Q: What does PBEsol give for CsSbP2O8 in P-3 (+0.8% uniaxial strain along [0001])?
A: The lattice constant a is 4.846 Å, the lattice constant c is 9.282 Å, the density is 3.911 g/cm³, the mean distance to the nearest neighbour is 1.707 Å, the shortest distance from Cs to its first shell of neighbours is 3.128 Å and the longest distance from Cs to its first shell of neighbours is 3.128 Å.
In the lab, unstrained CsSbP2O8 (P-3) shows a = 4.825, c = 9.226 Å (293 K, diffraction).

Task: estimate the PBEsol result for MnCoNi2 in Pmmm.
Answer: lattice constant a 2.461 Å, lattice constant b 3.505 Å, lattice constant c 4.940 Å, density 9.012 g/cm³, mean distance to the nearest neighbour 2.440 Å and shortest distance from Co to its first shell of neighbours 2.459 Å

Q: What does r2SCAN give for Ta6NbC7 in R-3m?
A: The lattice constant a is 3.161 Å, the lattice constant c is 54.19 Å, the density is 13.42 g/cm³, the mean distance to the nearest neighbour is 2.231 Å, the shortest distance from C to its first shell of neighbours is 2.221 Å and the longest distance from C to its first shell of neighbours is 2.248 Å.

Task: estimate the rev-vdW-DF2 result for GeGa2S4 in R-3m (at 4 GPa).
Answer: lattice constant a 3.570 Å, lattice constant c 34.02 Å, density 4.516 g/cm³, mean distance to the nearest neighbour 2.448 Å, shortest distance from S to its first shell of neighbours 2.346 Å and longest distance from S to its first shell of neighbours 2.655 Å

Task: estimate the PBEsol result for Ti2SiGe in P-6m2 (-2% isotropic strain within the (11-20) plane).
Answer: lattice constant a 3.454 Å, lattice constant c 6.337 Å, density 4.855 g/cm³, mean distance to the nearest neighbour 2.551 Å, shortest distance from Ti to its first shell of neighbours 2.541 Å and longest distance from Ti to its first shell of neighbours 2.591 Å

Q: What does rev-vdW-DF2 give for SnPb3O4 in I4mm?
A: The lattice constant a is 5.628 Å, the lattice constant c is 10.00 Å, the density is 8.430 g/cm³, the mean distance to the nearest neighbour is 2.266 Å, the shortest distance from O to its first shell of neighbours is 2.215 Å and the longest distance from O to its first shell of neighbours is 2.353 Å.

Q: What does PBEsol give for In4Ga2PAs5 in P3m1 (pressure: 3 GPa)?
A: The lattice constant a is 4.117 Å, the lattice constant c is 20.25 Å, the density is 5.610 g/cm³, the mean distance to the nearest neighbour is 2.490 Å, the shortest distance from Ga to its first shell of neighbours is 2.330 Å and the longest distance from Ga to its first shell of neighbours is 2.487 Å.

Q: What does PBE give for WReO6 in P4/mmm (+1.5% isotropic strain within the (001) plane)?
A: The lattice constant a is 5.454 Å, the lattice constant c is 3.790 Å, the density is 6.863 g/cm³, the mean distance to the nearest neighbour is 1.901 Å, the shortest distance from W to its first shell of neighbours is 1.895 Å and the longest distance from W to its first shell of neighbours is 1.951 Å.

Q: What does PBEsol give for Fe2CoNi in Pmma (+2% isotropic strain within the (010) plane)?
A: The lattice constant a is 5.057 Å, the lattice constant b is 3.392 Å, the lattice constant c is 10.13 Å, the density is 8.765 g/cm³, the mean distance to the nearest neighbour is 2.458 Å and the shortest distance from Fe to its first shell of neighbours is 2.455 Å.

Task: estimate the PBEsol result for GeSi5 in Imm2.
Answer: lattice constant a 3.870 Å, lattice constant b 11.60 Å, lattice constant c 5.466 Å, density 2.884 g/cm³, mean distance to the nearest neighbour 2.358 Å and shortest distance from Ge to its first shell of neighbours 2.389 Å

Task: estimate the PBE+D3(BJ) result for NbWS3Se in P3m1 (+2.4% isotropic strain within the (0001) plane).
Answer: lattice constant a 3.335 Å, lattice constant c 12.03 Å, density 6.479 g/cm³, mean distance to the nearest neighbour 2.473 Å, shortest distance from Se to its first shell of neighbours 2.556 Å and longest distance from Se to its first shell of neighbours 2.556 Å

Task: estimate the PBE result for Ga4AlAs5 in Cm (ε_[010] = +1%, uniaxial).
Answer: lattice constant a 13.50 Å, lattice constant b 4.121 Å, lattice constant c 9.959 Å, density 4.700 g/cm³, mean distance to the nearest neighbour 2.493 Å and shortest distance from Al to its first shell of neighbours 2.484 Å

Q: What does PBEsol give for Heusler NbRu2Al?
A: The lattice constant a is 6.123 Å, the density is 9.316 g/cm³ and the mean distance to the nearest neighbour is 2.652 Å.
As measured, it has a = 6.135 Å (diffraction).

Task: estimate the PBEsol result for Ti3PtSi4 in Pm.
Answer: lattice constant a 4.924 Å, lattice constant b 3.716 Å, lattice constant c 6.333 Å, density 6.466 g/cm³, mean distance to the nearest neighbour 2.463 Å and β of the conventional cell 91.64 °

Q: What does PBEsol give for Ca4Bi2O in I4/mmm (+1.5% uniaxial strain along [001])?
A: The lattice constant a is 4.685 Å, the lattice constant c is 16.61 Å, the density is 5.415 g/cm³, the mean distance to the nearest neighbour is 2.709 Å, the shortest distance from Bi to its first shell of neighbours is 3.253 Å and the longest distance from Bi to its first shell of neighbours is 3.334 Å.
Experimentally, unstrained Ca4Bi2O (I4/mmm) has a = 4.719 Å.

Q: What does PBE give for Zr6CN5 in C2/m (+1.5% isotropic strain within the (010) plane)?
A: The lattice constant a is 10.47 Å, the lattice constant b is 4.589 Å, the lattice constant c is 6.627 Å, the density is 6.916 g/cm³, the mean distance to the nearest neighbour is 2.295 Å and the shortest distance from C to its first shell of neighbours is 2.295 Å.